| Formula | Space group | System | Functional | Remark | Result | measured |
|---|---|---|---|---|---|---|
| wurtzite cadmium(II) selenide | - | - | MACE-MPA-0 (machine-learned potential) | - | shear modulus (VRH average) 13.09 GPa; VRH-averaged elastic modulus E 35.34 GPa; C11 57.35 GPa; C12 33.32 GPa; C13 25.84 GPa; C33 68.60 GPa | shear modulus 15.29 GPa (polycrystal, 295 K, from pulse-echo speeds of sound), Young's modulus 50 GPa, C11 74.9 GPa (single crystal, 298 K), C12 46.1 GPa, C13 39.3 GPa (single crystal, 298 K), C33 84.3 GPa |
| MgYAuCd | #216 | - | PET-OMat-S (machine-learned potential) | - | shear modulus (VRH average) 19.75 GPa; VRH-averaged elastic modulus E 53.96 GPa; C11 80.55 GPa; C12 60.41 GPa; C44 30.93 GPa; Hill-averaged Poisson ratio 0.366 | - |
| zincblende copper monochloride | - | - | DFT (PBE) | - | shear modulus (VRH average) 10.35 GPa; VRH-averaged elastic modulus E 29.01 GPa; total energy per atom referenced to the wurtzite (B4) structure -1.24 meV atom⁻¹; Hill-averaged Poisson ratio 0.402; isotropic aggregate VP 3.924 km s⁻¹ | shear modulus 8.9 GPa, Young's modulus 24.8 GPa, Poisson's ratio 0.396 (zincblende, Hill average from single-crystal stiffnesses, ultrasonic pulse), longitudinal speed of sound 3.512 km/s (zincblende, Hill average from single-crystal stiffnesses, ultrasonic pulse) |
| IrO2 | Pa-3 | - | SevenNet-0 (machine-learned potential) | - | shear modulus (VRH average) 97.12 GPa; VRH-averaged elastic modulus E 260.9 GPa; C11 398.7 GPa; C12 216.1 GPa; C44 101.2 GPa; Hill-averaged Poisson ratio 0.343 | - |
| B3 aluminium arsenide | - | - | MACE-MPA-0+D3(BJ) (machine-learned potential) | - | shear modulus (VRH average) 35.26 GPa; VRH-averaged elastic modulus E 93.70 GPa; C11 119.9 GPa; C12 76.88 GPa; C44 49.07 GPa; Hill-averaged Poisson ratio 0.329 | shear modulus 42.4 GPa, Young's modulus 116 GPa, C11 120.5 GPa (cubic, 298 K), C12 57.5 GPa (zincblende), C44 59.9 GPa (zinc blende, 77 K), Poisson's ratio 0.27 |
| Ba2ZrNbO6 | P4/mmm | - | MACE-MPA-0 (machine-learned potential) | - | shear modulus (VRH average) 75.24 GPa; VRH-averaged elastic modulus E 193.2 GPa; C11 245.3 GPa; C12 115.4 GPa; C13 85.49 GPa; C33 278.3 GPa | - |
| ZrN (zirconium(III) nitride) | #225 | in the unit cell of InN | PET-OMat-S (machine-learned potential) | - | shear modulus (VRH average) 105.6 GPa; VRH-averaged elastic modulus E 262.9 GPa; C11 330.6 GPa; C12 92.33 GPa; C44 97.43 GPa; Hill-averaged Poisson ratio 0.245 | unstrained ZrN (Fm-3m): C44 138 GPa (295 K, neutron scattering), Poisson's ratio 0.26; unstrained ZrN (fcc, Fm-3m): Young's modulus 510 GPa; unstrained ZrN (rock salt, Fm-3m): shear modulus 153 GPa (average shear modulus), C11 471 GPa, C12 88 GPa |
| rock-salt InN | Fm-3m | - | DFT-LDA | - | shear modulus (VRH average) 109.9 GPa; VRH-averaged elastic modulus E 276.4 GPa; C11 307.0 GPa; C12 131.1 GPa; C44 127.6 GPa; Hill-averaged Poisson ratio 0.257 | - |
| Cd2ZnTe3 | #8 | Cm configuration | PET-MAD-S 1.6+D3(BJ) (machine-learned potential) | - | shear modulus (VRH average) 16.00 GPa; VRH-averaged elastic modulus E 42.67 GPa; maximum zone-centre phonon frequency ω_max of the modelled cell 176.4 1/cm; total energy with respect to the Imm2-ordered phase 5.667 meV atom⁻¹; Hill-averaged Poisson ratio 0.333; isotropic aggregate VP 3.327 km s⁻¹ | - |
| ordered InAs0.6Sb0.4 | #44 | - | SevenNet-0 (machine-learned potential) | - | shear modulus (VRH average) 13.52 GPa; VRH-averaged elastic modulus E 36.38 GPa | - |
| LaSc2N3 | #164 | in the unit cell of YSc2N3 | DFT (PBEsol) | - | shear modulus (VRH average) 130.4 GPa; VRH-averaged elastic modulus E 329.9 GPa; C11 367.8 GPa; C12 130.9 GPa; C13 172.2 GPa; C33 438.9 GPa | - |
| VTaSi2 | #47 | - | PET-MAD-S 1.6 (machine-learned potential) | - | shear modulus (VRH average) 81.96 GPa; VRH-averaged elastic modulus E 210.4 GPa; Hill-averaged Poisson ratio 0.284; isotropic aggregate VP 5.686 km s⁻¹; shear sound speed (polycrystalline) 3.123 km s⁻¹; Debye temperature (elastic) 427.7 K | - |
| Sc3YGa2N6 | #8 | - | MACE-MPA-0 (machine-learned potential) | - | shear modulus (VRH average) 43.69 GPa; VRH-averaged elastic modulus E 116.0 GPa; Hill-averaged Poisson ratio 0.328; isotropic aggregate VP 6.180 km s⁻¹; shear sound speed (polycrystalline) 3.130 km s⁻¹; Debye temperature (elastic) 434.7 K | - |
| rocksalt zirconium(IV) carbide | - | - | PET-MAD-S 1.6 (machine-learned potential) | - | shear modulus (VRH average) 155.4 GPa; VRH-averaged elastic modulus E 374.0 GPa; C11 450.6 GPa; C12 90.10 GPa; C44 140.7 GPa | shear modulus 172 GPa (single crystal, 298 K, carbon-deficient, C/Zr 0.94-0.89), Young's modulus 400 GPa (298 K), C11 472 GPa (single crystal, 298 K, carbon-deficient, ZrC0.89 to ZrC0.94), C12 98.7 GPa (cubic, single crystal, 298 K), C44 160 GPa (rock salt (B1)) |
| PtAgCu2 | #3 | - | EAM (force field) | - | shear modulus (VRH average) 44.89 GPa; VRH-averaged elastic modulus E 121.0 GPa; Hill-averaged Poisson ratio 0.348; isotropic aggregate VP 3.834 km s⁻¹; shear sound speed (polycrystalline) 1.852 km s⁻¹; Debye temperature (elastic) 259.4 K | - |
| HgSnSe2 | #166 | - | PET-OMat-S (machine-learned potential) | - | shear modulus (VRH average) 6.24 GPa; VRH-averaged elastic modulus E 17.98 GPa; C11 68.67 GPa; C12 42.98 GPa; C13 39.70 GPa; C33 65.79 GPa | - |
| antifluorite dimagnesium plumbide | - | - | DFT-LDA | - | shear modulus (VRH average) 26.05 GPa; VRH-averaged elastic modulus E 64.84 GPa; C11 72.43 GPa; C12 27.31 GPa; C44 28.67 GPa; Hill-averaged Poisson ratio 0.245 | shear modulus 28.3 GPa, Young's modulus 68.2 GPa, C11 71.7 GPa, C12 22.1 GPa, C44 30.9 GPa, Poisson's ratio 0.21 |
| Ge3C | #115 | - | DFT (PBEsol) | - | shear modulus (VRH average) 62.18 GPa; VRH-averaged elastic modulus E 156.1 GPa; C11 182.5 GPa; C12 69.21 GPa; C13 72.02 GPa; C33 165.6 GPa | - |
| ordered Hg0.5Zn0.5Te | #160 | - | PET-MAD-S 1.6 (machine-learned potential) | - | shear modulus (VRH average) 17.52 GPa; VRH-averaged elastic modulus E 46.23 GPa; C11 67.35 GPa; C12 29.26 GPa; C13 27.51 GPa; C33 81.70 GPa | - |
| SrPbSn2O6 | #123 | - | MACE-MPA-0 (machine-learned potential) | - | shear modulus (VRH average) 81.79 GPa; VRH-averaged elastic modulus E 205.5 GPa; C11 260.8 GPa; C12 80.31 GPa; C13 80.13 GPa; C33 262.9 GPa | - |
| ordered HfS1.25Te0.75 | #8 | - | PET-OMat-S (machine-learned potential) | - | shear modulus (VRH average) 23.75 GPa; VRH-averaged elastic modulus E 59.00 GPa; Hill-averaged Poisson ratio 0.242; isotropic aggregate VP 3.254 km s⁻¹; shear sound speed (polycrystalline) 1.899 km s⁻¹; Debye temperature (elastic) 210.6 K | - |
| Ba2ZrTe4 | #139 | - | PET-OMat-S (machine-learned potential) | - | shear modulus (VRH average) 12.67 GPa; VRH-averaged elastic modulus E 33.98 GPa; C11 65.31 GPa; C12 16.25 GPa; C13 23.25 GPa; C33 65.05 GPa | - |
| Mn2Pd3Ni3 | #115 | - | MACE-MPA-0 (machine-learned potential) | - | shear modulus (VRH average) 68.85 GPa; VRH-averaged elastic modulus E 180.2 GPa; C11 207.8 GPa; C12 136.2 GPa; C13 124.8 GPa; C33 225.4 GPa | - |
| TiPtSi | Pnma | - | SevenNet-l3i5 (machine-learned potential) | - | shear modulus (VRH average) 58.59 GPa; VRH-averaged elastic modulus E 159.2 GPa | - |
| CdHg5Te6 | #157 | - | MACE-MPA-0 (machine-learned potential) | - | shear modulus (VRH average) 13.00 GPa; VRH-averaged elastic modulus E 34.64 GPa; C11 54.78 GPa; C12 29.72 GPa; C13 21.08 GPa; C33 56.99 GPa | - |
| RuIrSi2 | #4 | - | MACE-MPA-0 (machine-learned potential) | - | shear modulus (VRH average) 114.2 GPa; VRH-averaged elastic modulus E 301.6 GPa; Hill-averaged Poisson ratio 0.321; isotropic aggregate VP 6.247 km s⁻¹; shear sound speed (polycrystalline) 3.208 km s⁻¹; Debye temperature (elastic) 454.0 K | - |
| Hf5C4N | #166 | - | MACE-MPA-0 (machine-learned potential) | - | shear modulus (VRH average) 196.5 GPa; VRH-averaged elastic modulus E 477.4 GPa; C11 550.5 GPa; C12 153.2 GPa; C13 147.9 GPa; C33 514.6 GPa | - |
| CdHgSe2 | P3m1 | - | DFT (PBEsol) | doubtful | shear modulus (VRH average) 13.53 GPa; VRH-averaged elastic modulus E 37.35 GPa; C11 70.87 GPa; C12 46.70 GPa; C13 37.37 GPa; C33 81.98 GPa | - |
| In3Ga2AlP6 | #156 | - | PET-OMat-S+D3(BJ) (machine-learned potential) | - | shear modulus (VRH average) 36.80 GPa; VRH-averaged elastic modulus E 94.30 GPa; C11 121.8 GPa; C12 50.92 GPa; C13 37.20 GPa; C33 153.3 GPa | - |
| ordered LuIn1.5Al1.5 | #25 | - | PET-OMAD-S (machine-learned potential) | - | shear modulus (VRH average) 33.24 GPa; VRH-averaged elastic modulus E 85.95 GPa | - |
| Ga4Al2N5Sb | #6 | - | DFT (PBEsol) | - | shear modulus (VRH average) 67.41 GPa; VRH-averaged elastic modulus E 170.6 GPa | - |
| LiTl2Bi3Se6 | #12 | - | PET-OMat-S (machine-learned potential) | - | shear modulus (VRH average) 15.82 GPa; VRH-averaged elastic modulus E 41.09 GPa; Hill-averaged Poisson ratio 0.298; isotropic aggregate VP 2.752 km s⁻¹; shear sound speed (polycrystalline) 1.476 km s⁻¹; Debye temperature (elastic) 159.9 K | - |